Computed values

With r2SCAN meta-GGA, we obtain for AlRe (space group Pm-3m) a computed E_g of 0.0 eV.

Calculations on ordered Na0.2Li0.8F (space group I4/m) with HSE06 hybrid DFT yield a computed E_g of 10.6 eV.

Calculations on RbAcHgTe3 (space group Cmcm) with HSE06 hybrid DFT yield a computed E_g of 1.8 eV.

Calculations on Ca3SbBr6 (space group P-3m1) with HSE06 hybrid DFT yield a computed E_g of 2.0 eV.

With DFT (PBE), we obtain for Cu3S4 (space group P-4) a computed E_g of 0.0 eV.

Calculations on NbRbOCl4 (space group P4) with HSE06 hybrid DFT yield a computed E_g of 3.7 eV.

Calculations on cesium zirconium chloride (space group P-3m1) with r²SCAN+rVV10 yield a computed E_g of 4.0 eV. When Cs2ZrCl6 (Fm-3m) is measured, the optical gap is 4.77 eV (nanostructure, UV-visible absorption onset).

With HSEsol, we obtain for K3NaS2 (space group P4/nmm) a computed E_g of 3.2 eV.